formula, space group, system, functional, remark, result, observed
RhZn7, Fm-3m, -, DFT (r2SCAN), -, lattice constant a 7.598 Å, -
chalcopyrite AgInSe2, I-42d, "S_Se defect, substitution level 1/20", DFT (r2SCAN), -, lattice constant a 6.138 Å; lattice constant c 11.84 Å; mean distance from the doped site to its 4 nearest neighbours 2.520 Å; change in volume per atom -0.682 %, -
Li2ThTl2S4, C2/m, -, DFT (r2SCAN), -, lattice constant a 15.02 Å; lattice constant b 4.172 Å; lattice constant c 7.509 Å, -
Au5Al, P-62m, -, DFT (PBEsol), -, lattice constant a 4.970 Å; lattice constant c 4.664 Å, -
LaPtGeSi, P2_1/m, "Al_Ge defect, substitution level 1/8", DFT (r2SCAN), -, lattice constant a 4.362 Å; lattice constant b 4.333 Å; lattice constant c 8.910 Å; mean distance from the doped site to its 3 nearest neighbours 2.504 Å; change in volume per atom 0.244 %, -
AgSeF5, Cc, -, DFT (PBEsol), -, lattice constant a 8.277 Å; lattice constant b 6.615 Å; lattice constant c 8.600 Å, -
Y4Sn3, I-43d, -, DFT (r2SCAN), -, lattice constant a 9.301 Å, -
chalcopyrite CdSnAs2, -, "Pb_Sn defect, substitution level 1/8", DFT (r2SCAN), -, lattice constant a 6.165 Å; lattice constant c 12.04 Å; mean distance from the doped site to its 4 nearest neighbours 2.710 Å; change in volume per atom 0.698 %, -
Ba2AlTaO6, Fm-3m, "W substituting for Ta, 1 in 4", DFT (r2SCAN), -, lattice constant a 7.965 Å; mean distance from the doped site to its 6 nearest neighbours 1.996 Å; change in volume per atom -0.337 %, -
KBe2BO3F2, R32, "Ra_K defect, substitution level 1/4", DFT (r2SCAN), -, lattice constant a 4.439 Å; lattice constant c 19.53 Å; mean distance from the doped site to its 6 nearest neighbours 2.785 Å; change in volume per atom 6.456 %, -
CsLiMnTe2, I-4m2, "Cu_Mn defect, substitution level 1/5", DFT (r2SCAN), not the ground state, lattice constant a 4.558 Å; lattice constant c 15.54 Å; mean distance from the doped site to its 4 nearest neighbours 2.709 Å; change in volume per atom -2.458 %, -
Mg2Cd4Hg2AsTe7, P1, two solute atoms far from each other, DFT (r2SCAN), -, lattice constant a 9.126 Å; lattice constant b 9.133 Å; lattice constant c 14.49 Å; shortest distance between the two As atoms 7.929 Å, -
HfTa2N, P4/nmm, -, DFT (r2SCAN), -, lattice constant a 3.288 Å; lattice constant c 11.19 Å, -
Rb2SeBr4, I4/mmm, "Te_Br defect, substitution level 1/16", hybrid DFT (HSE06), -, lattice constant a 7.889 Å; lattice constant c 9.207 Å; mean distance from the doped site to its nearest neighbour 2.458 Å; change in volume per atom 2.445 %, -
6H-ZnS, P63mc, "Se substituting for Zn (site 2 of 3), 1 in 18", hybrid DFT (HSE06), -, lattice constant a 3.847 Å; lattice constant c 18.98 Å; mean distance from the doped site to its 4 nearest neighbours 2.643 Å; change in volume per atom 1.941 %, -
Cd5ZnTe6, Pm, -, DFT (r2SCAN), -, lattice constant a 7.941 Å; lattice constant b 4.582 Å; lattice constant c 11.24 Å, -
Ni2Au2In, C2/c, -, DFT (PBEsol), -, lattice constant a 7.104 Å; lattice constant b 12.51 Å; lattice constant c 4.386 Å, -
pyrite-type PtN2, -, -, DFT (r2SCAN), -, lattice constant a 4.828 Å, a = 4.804 Å (synchrotron X-ray diffraction)
CaCo5, P6/mmm, -, DFT (r2SCAN), -, lattice constant a 5.040 Å; lattice constant c 3.836 Å, -
CaGa4O7, C2/c, "Cu_Ga defect (site 2 of 2), substitution level 1/8", hybrid DFT (HSE06), -, lattice constant a 13.21 Å; lattice constant b 9.097 Å; lattice constant c 5.631 Å; mean distance from the doped site to its 4 nearest neighbours 1.861 Å; change in volume per atom 0.237 %, -
CsSbF4, C2, "Cl substituting for F (1-fold site), 1 in 16", DFT (r2SCAN), -, lattice constant a 8.266 Å; lattice constant b 5.102 Å; lattice constant c 6.963 Å; mean distance from the doped site to its nearest neighbour 2.462 Å; change in volume per atom 4.134 %, -
fergusonite LaNbO4, -, "Y_La defect, substitution level 1/4", DFT (r2SCAN), -, lattice constant a 7.816 Å; lattice constant b 11.39 Å; lattice constant c 5.498 Å; mean distance from the doped site to its 8 nearest neighbours 2.398 Å; change in volume per atom -3.014 %, -
CaYPd4Ga2, P-6m2, -, DFT (r2SCAN), -, lattice constant a 4.358 Å; lattice constant c 9.236 Å, -
CsAcS2, R-3m, "Cl_S defect, substitution level 1/14", DFT (r2SCAN), -, lattice constant a 4.474 Å; lattice constant c 24.30 Å; mean distance from the doped site to its 3 nearest neighbours 3.186 Å; change in volume per atom -0.507 %, -